Computed values

Compound & Symmetry & Case & observed & Functional & Remark & Result \\
\hline
orthorhombic SiO$_2$ & C222$_1$, No. 20 & (1 1 0) surface, 13.0 Å thick film & bulk SiO2 (P42/mnm): optical gap = 8.75 eV (single crystal, 290 K, optical absorption threshold) & DFT (PBEsol) & - & theoretical direct band gap 1.716 eV \\
trigonal ordered Zr$_{0.5}$Ti$_{0.5}$SSe & P$\bar{3}$m1, No. 164 & - & - & DFT-LDA & doubtful & density of states N(E) averaged over approximately E$_F$ ± 0.4 eV 0.298 states/eV per atom \\
orthorhombic Hf$_2$Zr$_2$CN$_3$ & Cmmm, No. 65 & - & - & DFT (PBE) & - & mean atomic volume 12 Å³ per atom \\
4H-SnS$_2$ & P6$_3$mc, No. 186 & two-dimensional crystal, 2-layer-thick film & - & SevenNet-l3i5+D3(BJ) (machine-learned potential) & - & energy of cleavage 0.3 J m-2 \\
trigonal TaCrMoC$_3$ & P3m1, No. 156 & with +1% equibiaxial strain applied parallel to (0001) & - & DFT (PBE) & - & density of states N(E) averaged over approximately E$_F$ ± 0.4 eV 0.506 states/eV per atom; spin polarization near the Fermi level 9.74 %; highest spin magnetic moment among all atomic sites 1.594 μB \\
trigonal Cd$_2$ZnTe$_3$ & P3m1, No. 156 & Ga substitutional on Cd (GaCd) (site 1 of 2), 1 of 8 replaced & - & DFT (PBEsol) & - & lattice constant a 4.478 Å; unit-cell parameter c 10.97 Å; avg. dopant–NN distance (4 neighbors) 2.729 Å; lattice volume change on a per-atom basis -0.090 % \\
trigonal PdNiSi & P3m1, No. 156 & - & - & DFT-LDA & - & density of states N(E) averaged over approximately E$_F$ ± 0.2 eV 0.500 states/eV per atom \\
LiMg7 & Im-3m & - & - & DFT (PBEsol) & - & bulk modulus K 35 GPa \\